Simulation summary

rhombohedral WS₂, +0.5% uniaxial strain parallel to [112̄0] by r2SCAN+D3(BJ) → mean transverse strain -0.111 %
Sc₆TaSbO₂ (#225), lattice fixed to that of Sc₆TaNbO₂ by SevenNet-0 (machine-learned potential) → lowest optical phonon at the zone centre (negative if imaginary) -242.7 cm⁻¹
zinc blende ZnO, -1.6% uniaxial strain parallel to [110] by mBEEF → volume 12.1 Å³/atom; vs measured: unstrained ZnO (P63mc): volume 11.80 Å³/atom (diffraction)
Ag2InGaO4 (R-3m), 2 + 2 superlattice by PBEsol → volume 13.2 Å³/atom
Cu₄As (#87) by HSE12 (remark: without LO-TO splitting) → highest zone-center phonon frequency 192 cm-1
Bi2OS2 (P4/nmm) by PET-MAD-S 1.6+D3(BJ) (machine-learned potential) → lowest optical phonon at the zone centre (negative if imaginary) 22.45 cm⁻¹
MgY₃N (#221) by optB86b-vdW → shear modulus (Hill average) 49.68 GPa, Young's modulus (Hill average) 122.5 GPa, elastic constant C11 134.9 GPa, elastic constant C12 46.92 GPa, elastic constant C44 53.88 GPa, Poisson's ratio (Hill average) 0.232
CaIrSn (#129), (001) in-plane biaxial strain of +3% by PET-OMat-S (machine-learned potential) (remark: without LO-TO splitting) → highest zone-center phonon frequency 199 cm-1
ZnIn₃AsSe₄ (#1) by PBEsol+D3(BJ) → formation energy -0.42 eV/atom
Mg₃CdO₄ (#65) by r2SCAN → lowest optical phonon at the zone centre (negative if imaginary) 157.4 cm⁻¹, mean lattice thermal conductivity at 300 K 8.639 W/(m K), mean lattice thermal conductivity at 300 K with a single isotope of each element 8.871 W/(m K)
Ga₂TaNbO₈ (#8) by BEEF-vdW → volume 12.9 Å³/atom
wurtsalt ZnZrN₂ by r2SCAN → density 6.226 g/cm³, mean distance to the nearest neighbour 2.038 Å, lattice constant a 3.281 Å, lattice constant c 5.283 Å, mean distance from the Zr site to its 6 nearest neighbours 2.232 Å
Cs₆Ag₃AuI₂ (#107) by DSH → calculated band gap 0.88 eV
K₂SrI₄ (#12) by r2SCAN → mean distance from the K site to its 4 nearest neighbours 3.524 Å
K2Li4AsSb (Pmm2) by r2SCAN → volume 25.4 Å³/atom
ZrSe₂ (#166), (0001) in-plane biaxial strain of -0.75% by BEEF-vdW → volume 28.2 Å³/atom